First-principles data

| crystal | symmetry | case | functional | remark | result | experiment |
|---|---|---|---|---|---|---|
| tetragonal MgZn₃O₄ | I4̄2m, No. 121 | - | PBEsol | - | cell length a 4.559 Å; lattice parameter c 9.117 Å | - |
| triclinic Sb₄Te₃Se₃ | P1, No. 1 | Va_Sb⁰ defect (site 3 of 4), cell size N_atoms = 30 | LDA | - | calculated HOMO-LUMO energy gap ΔE_HL 0.000 eV | - |
| orthorhombic BP (boron phosphide) | Imm2, No. 44 | Va_P⁰ defect, biaxially strained by -1.2% in the (110) plane, cell of 32 atoms | LDA | doubtful | net μ_spin per cell 0.329 Bohr magnetons; maximum site-projected spin moment 0.034 Bohr magnetons | - |
| hexagonal InTe (indium monotelluride) | P6₃/mmc, No. 194 | 2D slab, 3-layer slab | r2SCAN+rVV10 | - | calculated minimum direct energy gap 1.259 eV | InTe (P63/mmc): band gap = 2.1 eV (film, 1 layer, scanning tunnelling spectroscopy) |